First-principles data

According to DFT-r2SCAN, Ga₄PAsSb₂ [Amm2] (at 1.5 GPa) has a median optical excitation energy of 3.896 eV. At the DFT-r2SCAN level, Ag₅Al₂ [I4/mmm] (at 5 GPa) shows an electronic density of states near the Fermi level (within about 0.2 eV) of 0.214 states/eV per atom. At the DFT-HSE06 level, CuMoF₆ [R3̄] (remark: doubtful) shows a maximum site-projected spin moment of 1.634 Bohr magnetons. At the TASK level, BSe [R-3m] (at 1 GPa) shows a hole effective mass (harmonic mean over directions) of 0.530 m_e. At the DFT (LDA) level, Fe₃CuPtNi₇ [Pmmm] shows a net magnetic moment μ of 1.1 μ_B/atom. According to rev-vdW-DF2, SnH₂F₂ [C2/c] has a calculated minimum direct band gap of 5.388 eV. At the DFT-PBEsol level, MoOs3 [Pmmn] (-0.75% biaxial strain in the (100) plane) shows a volume of 14 Å^3/atom. At the DFT-PBEsol level, TaNbW2 [Pmmm] (-1.5% biaxial strain in the (001) plane) shows a volume of 16 Å^3/atom. According to PBEsol+SOC, Ba₂DyBiO₆ [Fm3̄m] (at 4 GPa) has a net magnetic moment μ of 0.5 μ_B/atom. At the DFT (LDA) level, FeNb₂TeS₅ [Cm] (remark: doubtful) shows a spin polarization ratio near the Fermi energy of -66.45 %. At the DFT-r2SCAN level, ReTiSe₄ [Cmmm] shows a heat of formation of -0.5 eV per atom. At the DFT-r2SCAN level, PdPtB [Cm] shows a volumetric mass density of 13.38 g/cm³, an average nearest-neighbor distance of 2.121 Å, a unit-cell parameter a of 8.993 Å, a b of 6.431 Å, a lattice parameter c of 6.993 Å and a conventional unit cell angle β of 129.9 °. According to DFT-r2SCAN, LaScAl₂O₆ [Imm2] has a conduction-band effective mass of 1.63 m_e. At the DFT-PBEsol level, Hf₂Mo₃ [R3̄m] shows an electronic density of states near the Fermi level (within about 0.2 eV) of 0.905 states/eV per atom. According to DFT-r2SCAN, ordered CdSe₀.₅Te₀.₅ [P3m1] (+1% biaxial strain in the (11-20) plane) has a strain energy Es of 1.101 meV per atom and a mean biaxial stress (tension positive) of 0.660 GPa. At the M06-2X level, BaLiBi [P6₃/mmc] shows a calculated band-gap energy of 3.1 eV. At the DFT-HSE06 level, delafossite AgAlO₂ [R3̄m] (-1.5% uniaxial strain along [11-20]) shows an absorption edge at α = 10 μm⁻¹ of 4.219 eV, a 589 nm reflectivity of 13.38 %, a n(589 nm) of 2.154, an optical constant k at λ = 589 nm of 0.000, a n(193 nm) of 1.836 and an optical constant k at λ = 193 nm of 1.266. At the DFT-r2SCAN level, Pt₅Au₃ [R3̄m] shows a volume of 16 Å^3/atom. At the DFT-PBEsol level, PtTl₂F₆ [P3̄m1] shows a Hill-averaged shear modulus GH of 9.65 GPa, a Young's modulus (Voigt–Reuss–Hill average) of 26.10 GPa, a second-order elastic constant C11 of 50.30 GPa, a second-order elastic constant C12 of 26.95 GPa and a second-order elastic constant C13 of 20.73 GPa. At the DFT-PBEsol level, Pt₄NiCu₃ [P4/mmm] (+3% uniaxial strain along [100]) shows a volume of 13 Å^3/atom. At the BLYP level, Li₂RuO₃ [Immm] (remark: doubtful: it includes the strain energy of another functional's geometry) shows a heat of formation of -1.7 eV per atom. At the AK13 level, C28H24N2O4Se4 [P-1] (remark: doubtful) shows a hole effective mass (harmonic mean over directions) of 7.484 m_e. According to DFT-PBEsol, tetragonal zircon BiVO4 [I41/amd] has a hole effective mass (harmonic mean over directions) of 0.756 m_e, a Hill-averaged shear modulus GH of 37.11 GPa, a Young's modulus (Voigt–Reuss–Hill average) of 101.1 GPa, a second-order elastic constant C11 of 202.0 GPa and a second-order elastic constant C12 of 44.88 GPa. According to GFN1-xTB (tight binding), Pb₄SnSe₃Te₂ [R3m] (-1.5% biaxial strain in the (11-20) plane) has a strain energy Es of 6.945 meV per atom and a mean biaxial stress (tension positive) of -2.821 GPa. According to MACE-MPA-0 (machine-learned potential), ZrSiC₂ [P3m1] has a volume of 13 Å^3/atom. At the DFT-HSE06 level, HfZrGe₂O₈ [P4̄2m] shows a heat of formation of -2.4 eV per atom. Experiment gives C16H8Br2N2O2 (P21/c) a volume of 11.51 Å³/atom (298 K, diffraction). According to HSE06+D3, C16H8Br2N2O2 [P21/c] has a volume of 12 Å^3/atom. According to DFT-HSE06, MgSbS₂I [C2/m] (on the lattice of MgSbSe2I) has an average nearest-neighbor distance of 2.593 Å and a mean radius of the first coordination shell around the sulfur site of 2.818 Å. According to MACE-MPA-0 (machine-learned potential), ZnCuSn₂O₆ [R3] has a volume of 12 Å^3/atom. At the v2-sregTM level, Sr2PbSb2 [Cmc21] shows a calculated band-gap energy of 0.4 eV. According to mBEEF, Nb₂Rh₂In [I4/mmm] (remark: doubtful: it includes the strain energy of another functional's geometry) has a heat of formation of -0.4 eV per atom. At the DFT-HSE06 level, Ba₂PbS₃ [P3̄m1] (P3m1 order with 17% unlike pairs) shows a heat of formation of -1.7 eV per atom.